Simulation summary

Q: What does DFT (r2SCAN) give for CuScSe₂ in P3m1, #156?
A: The stiffness matrix element C13 is 48.91 GPa, the stiffness matrix element C33 is 124.5 GPa, the stiffness matrix element C44 is 24.84 GPa, the Poisson's ratio (Voigt–Reuss–Hill average) is 0.318, the polycrystalline P-wave velocity is 4.736 km/s and the polycrystalline shear wave velocity is 2.447 km/s.

Q: What does MACE-MPA-0 (machine-learned potential) give for MgCdHg2S4 in P3m1 (remark: without LO-TO splitting)?
A: The highest optical phonon frequency at Γ is 329 1/cm.

Task: estimate the PET-OMat-S (machine-learned potential) result for BiV₂F₉ in P321, #150 (remark: doubtful: it relaxed to a cell whose proportions differ from the given one's by over 8%).
Answer: V/N 17 Å³ per atom

Q: What does MACE-MPA-0 (machine-learned potential) give for Y₄Sb₃S in Pmm2, #25 (+1.5% equibiaxial strain in (100))?
A: The V/N is 30 Å³ per atom.

Task: estimate the PET-OMAD-S (machine-learned potential) result for BaAsP2 in P-1.
Answer: ΔE_f -0.7 eV atom⁻¹

Task: estimate the DFT (PBEsol) result for fluorite-type PtSn₂ (+0.75% equibiaxial strain in (111)).
Answer: calculated electronic band gap 0.0 eV

Q: What does hybrid DFT (HSE06) give for Ba₃Fe₂GeO₉ in P3̄m1, #164?
A: The calculated electronic band gap is 0.0 eV.

Q: What does hybrid DFT (HSE06) give for VCu₃ in Pmmn, #59?
A: The V/N is 12 Å³ per atom.

Task: estimate the hybrid DFT (HSE06) result for Co2Nb3Ge4 in C2/m.
Answer: mean density of states in a window of roughly ±0.2 eV centred on E_F 0.367 states/eV per atom, spin polarization near E_F 7.86 % and largest atomic spin magnetic moment 1.231 Bohr magnetons

Task: estimate the DFT (r2SCAN) result for Ga₄Al₃Sb₂As₅ in R3m, #160.
Answer: ΔE_f -0.4 eV atom⁻¹

Q: What does DFT (LDA) give for CoAlSn in I4mm (remark: doubtful: it includes the strain energy of another functional's geometry)?
A: The ΔE_f is 0.0 eV atom⁻¹.

Q: What does TPSSh give for C₂₀H₁₀N₄O₂ in P1̄, #2?
A: The calculated electronic band gap is 1.8 eV.

Task: estimate the MACE-MPA-0 (machine-learned potential) result for FeCo3B4 in Pmm2.
Answer: B_0 246 GPa

Q: What does SevenNet-l3i5 (machine-learned potential) give for TiZnCd₂ in P4/mmm, #123?
A: The V/N is 19 Å³ per atom.

Q: What does HSEsol give for C4H8N10O8 in P-1 (remark: doubtful)?
A: The directionally averaged hole effective mass (harmonic mean) is 6.440 m_0.

Q: What does DFT (PBEsol) give for Mn3NP in Cmcm?
A: The D_calc is 7.002 g/cm^3, the mean distance to the closest neighbouring atom is 2.002 Å, the a is 2.934 Å, the unit cell dimension b is 9.706 Å, the c is 6.989 Å and the ⟨d_NN⟩ (Mn site, 2-fold coordination) is 1.951 Å.

Q: What does hybrid DFT (HSE06) give for C₅Cl₃MnO₅Sn in P2₁/c, #14 (+1% equibiaxial strain in (001))?
A: The calculated direct band gap is 4.685 eV.

Task: estimate the hybrid DFT (HSE06) result for Ag₃TeO₃F₃ in R3, #146 (in the Ag₃SeO₃F₃ lattice).
Answer: calculated direct band gap 1.506 eV

Q: What does PBEsol+U give for KFeO₆I in P312, #149 (at a pressure of 5 GPa) (remark: doubtful)?
A: The V/N is 14 Å³ per atom.

Q: What does WC give for LiMnAsO in Pmma, #51?
A: The V/N is 14 Å³ per atom.

Q: What does hybrid DFT (HSE06) give for SnB₂O₃F₂ in P31m, #157?
A: The D_calc is 4.361 g/cm^3, the mean distance to the closest neighbouring atom is 1.543 Å, the a is 4.510 Å, the c is 4.892 Å and the ⟨d_NN⟩ (Sn site, 9-fold coordination) is 2.786 Å.
Measurements on SnB2O3F2 (P31m) find a = 4.507 Å (single crystal, single-crystal X-ray diffraction).

Task: estimate the DFT (PBEsol) result for Nb2Mn3Al in P4/mmm.
Answer: net spin moment 0.3 Bohr magnetons per atom

Q: What does DFT (PBEsol) give for Li3NbS2Se2 in Cmm2 (+0.8% biaxial strain in the (100) plane)?
A: The strain energy E_s is 0.131 meV atom⁻¹ and the average in-plane stress (tensile positive) is 0.160 GPa.

Q: What does HSEsol give for RbCuAlF₆ in P312, #149?
A: The calculated electronic band gap is 0.0 eV.